Calculated properties

With r²SCAN, we obtain for hexagonal Co3Si (P6_3/mmc, no. 194) (under uniaxial strain of -1.2% in the [0001] direction) a DOS within ~0.2 eV of EF of 0.910 states/eV per atom, an energy difference ΔE with respect to the unstrained lattice of 2.123 meV/atom and a longitudinal stress in uniaxial tension (+) or compression (−) of -5.721 GPa.
With r²SCAN, we obtain for orthorhombic Pt5Al3 (Cmmm, no. 65) (remark: without LO-TO splitting) a highest-frequency Γ mode without LO–TO splitting of 374 cm⁻¹.
Calculations on double perovskite barium manganese tungstate (Fm-3m, no. 225) with HSE12s (remark: not the ground state) yield a volume per atom of 13.7 A^3/atom.
Experimentally, unstrained NbS (P63/mmc) has a volume of 15.42 Å³/atom (diffraction). Calculations on NiAs-type NbS (P63/mmc) (+1% uniaxial strain along [1-100]) with LDA yield a volume per atom of 15.0 A^3/atom.
Calculations on trigonal ordered Si0.4375Ge0.5625 (P3m1, no. 156) with r²SCAN yield an E_f of 0.03 eV per atom.
With r²SCAN, we obtain for monoclinic BaSrMgTeO6 (Cm, no. 8) (remark: doubtful) a calculated lowest direct band-gap energy E_dir of 3.143 eV.
With GGA-PBEsol, we obtain for tetragonal Ti2MnFeRu4 (I4/mmm, no. 139) a lowest q = 0 optical phonon frequency ν_opt (minus sign if imaginary) of 127.3 cm⁻¹.
Calculations on ScBiS2 (P1) with GGA-PBEsol yield a Voigt–Reuss–Hill shear modulus of 18.00 GPa, a Young's modulus (Voigt–Reuss–Hill average) of 47.41 GPa, a Poisson's ratio νH in the Hill approximation of 0.317, a longitudinal sound velocity vl (polycrystalline) of 3.523 km s⁻¹, a polycrystalline shear wave velocity of 1.823 km s⁻¹ and a Debye temperature from elastic constants of 209.5 K.
Calculations on orthorhombic SrPdPt2O6 (Cmmm, no. 65) with SOGGA yield a Debye temperature from elastic constants of 358.4 K.
With optB88-vdW, we obtain for RbMgTlF4 (I4mm) an electron effective mass of 0.65 mₑ.
With HSE06, we obtain for orthorhombic ordered Sr0.5Ca0.5NiAgSi2 (C222, no. 21) a longitudinal sound velocity vl (polycrystalline) of 5.415 km s⁻¹, a polycrystalline shear wave velocity of 2.965 km s⁻¹ and a Debye temperature from elastic constants of 377.8 K.
When MoB2 (phase not stated) is measured, the Debye temperature is 534 K (calorimetric, low-temperature heat capacity). Calculations on MoB2 (Pmmn) with GGA-PBEsol yield a longitudinal sound velocity vl (polycrystalline) of 9.239 km s⁻¹, a polycrystalline shear wave velocity of 5.626 km s⁻¹ and a Debye temperature from elastic constants of 877.5 K.